DFT results

formula  space group  measured  theory  remark  result
TlCoUSe3  Cmcm  -  HSE06  -  theoretical direct gap E_g^dir 1.71 eV
TlAg2NiF8  P2/m  -  r2SCAN+U  -  theoretical direct gap E_g^dir 0.17 eV; theoretical band-gap energy (incl. SOC) 0.14 eV
RbAgPuSe3  Cmcm  -  HSE06  -  theoretical direct gap E_g^dir 1.16 eV
Rb2TbBiSe4  P2/m  -  HSE06  4f levels left out  theoretical direct gap E_g^dir 2.56 eV
Sr2MnZrO6  Fm-3m  -  HSE06  -  theoretical direct gap E_g^dir 3.36 eV
Ba5Sb3F  I4/mcm  -  HSE06  -  theoretical direct gap E_g^dir 1.29 eV; theoretical band-gap energy (incl. SOC) 0.95 eV; theoretical minimum direct band gap with spin-orbit coupling 1.13 eV
ZrS2I2  P-1  -  HSE06  -  theoretical direct gap E_g^dir 2.08 eV; theoretical band-gap energy (incl. SOC) 1.99 eV; theoretical minimum direct band gap with spin-orbit coupling 2.04 eV
NaIrF6  C2/m  -  HSE06  -  theoretical direct gap E_g^dir 2.00 eV
RbLuZnTe2S  Cmcm  -  r2SCAN+rVV10  -  theoretical direct gap E_g^dir 1.54 eV; theoretical band-gap energy (incl. SOC) 1.41 eV
C3HAg2N3O3  C2/c  -  HSE06  -  theoretical direct gap E_g^dir 3.72 eV; theoretical band-gap energy (incl. SOC) 3.64 eV
Sr2VO4  P2_1/c  Sr2VO4 (I4/mmm): band gap 0.2 eV (film, optical conductivity)  HSE06  -  theoretical direct gap E_g^dir 2.82 eV
NaTl2PS4  I-42m  -  HSE06  -  theoretical direct gap E_g^dir 2.01 eV; theoretical band-gap energy (incl. SOC) 1.72 eV; theoretical minimum direct band gap with spin-orbit coupling 1.78 eV